We ran PET-MAD-S 1.6 (machine-learned potential) on cadmium aluminum bromide (CdAlBr5) (Immm, no. 71) (remark: without LO-TO splitting) and found that its maximum zone-center phonon frequency (no LO-TO splitting) is 306 1/cm. We ran MACE-MPA-0 (machine-learned potential) on the Ce-Y-Au-In compound CeYAu4In2 (P4/mmm, no. 123) (remark: without LO-TO splitting) and found that its maximum zone-center phonon frequency (no LO-TO splitting) is 128 1/cm. When Sc2Ni2Ge3 (Cmcm) is calculated with GGA-PBEsol (remark: without LO-TO splitting), the maximum zone-center phonon frequency (no LO-TO splitting) is 301 1/cm. We ran MACE-MPA-0 (machine-learned potential) on sodium nickel oxide (Na2Ni3O4) (Immm, no. 71) (remark: without LO-TO splitting) and found that its maximum zone-center phonon frequency (no LO-TO splitting) is 424 1/cm. We ran GGA-PBEsol on Hf2CTe (P63/mmc, no. 194) (remark: without LO-TO splitting) and found that its maximum zone-center phonon frequency (no LO-TO splitting) is 557 1/cm. We ran rVV10 on BaSbSe2F (P21/c, no. 14) (remark: without LO-TO splitting) and found that its maximum zone-center phonon frequency (no LO-TO splitting) is 288 1/cm. When the Fe-Pt-Pd-Ni compound FePtPd3Ni3 (Pmm2, no. 25) is calculated with EAM (force field) (remark: without LO-TO splitting), the maximum zone-center phonon frequency (no LO-TO splitting) is 252 1/cm. We ran MACE-MPA-0 (machine-learned potential) on scandium gallium tantalum oxide (ScGaTa2O8) (Cm, no. 8) (remark: without LO-TO splitting) and found that its maximum zone-center phonon frequency (no LO-TO splitting) is 854 1/cm. We ran EAM (force field) on FeNi2 (P-3m1) (remark: without LO-TO splitting) and found that its maximum zone-center phonon frequency (no LO-TO splitting) is 267 1/cm. We ran MACE-MPA-0 (machine-learned potential) on vanadium nitride (V4N) (Pm-3m, no. 221) (remark: without LO-TO splitting) and found that its maximum zone-center phonon frequency (no LO-TO splitting) is 599 1/cm. When the Pt-Au compound Pt5Au3 (R-3m, no. 166) is calculated with EAM (force field) (remark: without LO-TO splitting), the maximum zone-center phonon frequency (no LO-TO splitting) is 157 1/cm. When NbWS2Se2 (P-3m1) is calculated with rVV10 (remark: without LO-TO splitting), the maximum zone-center phonon frequency (no LO-TO splitting) is 386 1/cm. We ran EAM (force field) on the Co-Fe-Ni compound Co2Fe4Ni3 (C2/m, no. 12) (remark: without LO-TO splitting) and found that its maximum zone-center phonon frequency (no LO-TO splitting) is 267 1/cm. When an ultrathin sheet of zirconium silicon telluride is calculated with CHGNet 0.3.0 (machine-learned potential) (remark: without LO-TO splitting), the maximum zone-center phonon frequency (no LO-TO splitting) is 355 1/cm. When the Nb-Zn-Tl compound NbZn2Tl (P4/mmm, no. 123) is calculated with GGA-PBEsol (remark: without LO-TO splitting), the maximum zone-center phonon frequency (no LO-TO splitting) is 209 1/cm. When C8H9NSe (P-1, no. 2) (pressurized to 0.5 GPa) is calculated with HSE06+D3(BJ) (remark: without LO-TO splitting), the maximum zone-center phonon frequency (no LO-TO splitting) is 3257 1/cm. We ran EAM (force field) on the Co-Pt-Cu compound Co2Pt2Cu3 (I4mm, no. 107) (remark: without LO-TO splitting) and found that its maximum zone-center phonon frequency (no LO-TO splitting) is 273 1/cm. We ran r²SCAN on the Mn-Ir-Co-Al compound MnIrCoAl (P4/nmm, no. 129) (remark: without LO-TO splitting) and found that its maximum zone-center phonon frequency (no LO-TO splitting) is 349 1/cm. When magnesium tin beryllium selenide (Mg2SnBeSe4) (C2/m, no. 12) is calculated with PET-OMat-S+D3(BJ) (machine-learned potential) (remark: without LO-TO splitting), the maximum zone-center phonon frequency (no LO-TO splitting) is 318 1/cm. When the Mg-Sc-Al compound MgScAl6 (P4/mmm, no. 123) is calculated with PET-OMat-S (machine-learned potential) (remark: without LO-TO splitting), the maximum zone-center phonon frequency (no LO-TO splitting) is 311 1/cm. We ran PET-MAD-S 1.6 (machine-learned potential) on indium aluminum antimonide (In4AlSb5) (R-3m, no. 166) (remark: without LO-TO splitting) and found that its maximum zone-center phonon frequency (no LO-TO splitting) is 182 1/cm. When the Ca-Ag compound Ca2Ag (Pnma, no. 62) is calculated with PET-OMAD-S (machine-learned potential) (remark: without LO-TO splitting), the maximum zone-center phonon frequency (no LO-TO splitting) is 166 1/cm. When Mo2TiSiC4 (P3m1) is calculated with HSE (remark: without LO-TO splitting), the maximum zone-center phonon frequency (no LO-TO splitting) is 733 1/cm. When Cs2Al2Se3S (Pm) is calculated with MACE-MPA-0 (machine-learned potential) (remark: without LO-TO splitting), the maximum zone-center phonon frequency (no LO-TO splitting) is 443 1/cm. When TlGeBiI6 (P312, no. 149) is calculated with PET-OMat-S+D3(BJ) (machine-learned potential) (remark: without LO-TO splitting), the maximum zone-center phonon frequency (no LO-TO splitting) is 139 1/cm. When carbon disulfide (Pnma, no. 62) (pressurized to 2 GPa) is calculated with rVV10 (remark: without LO-TO splitting), the maximum zone-center phonon frequency (no LO-TO splitting) is 1504 1/cm. As measured, CS2 (Cmce) at ambient pressure has a highest zone-centre phonon of 1530 cm⁻¹ (ATR infrared). When barium scandium titanium oxide (BaScTi2O6) (P4/mmm, no. 123) is calculated with MACE-MPA-0 (machine-learned potential) (remark: without LO-TO splitting), the maximum zone-center phonon frequency (no LO-TO splitting) is 721 1/cm. When C23H11F5Te2S2 (P-1, no. 2) is calculated with rVV10 (remark: without LO-TO splitting), the maximum zone-center phonon frequency (no LO-TO splitting) is 3167 1/cm. When UCu2Ge2 (P4/nmm) is calculated with PET-OMat-S (machine-learned potential) (remark: without LO-TO splitting), the maximum zone-center phonon frequency (no LO-TO splitting) is 268 1/cm. We ran HSE on calcium cobalt germanide (CaCoGe) (P4/nmm, no. 129) (remark: without LO-TO splitting) and found that its maximum zone-center phonon frequency (no LO-TO splitting) is 280 1/cm. We ran GGA-PBEsol on TaAg6Al5 (Cmmm) (remark: without LO-TO splitting) and found that its maximum zone-center phonon frequency (no LO-TO splitting) is 336 1/cm. When ZnCdMg3SeTe4 (Cm, no. 8) is calculated with GGA-PBEsol (remark: without LO-TO splitting), the maximum zone-center phonon frequency (no LO-TO splitting) is 277 1/cm.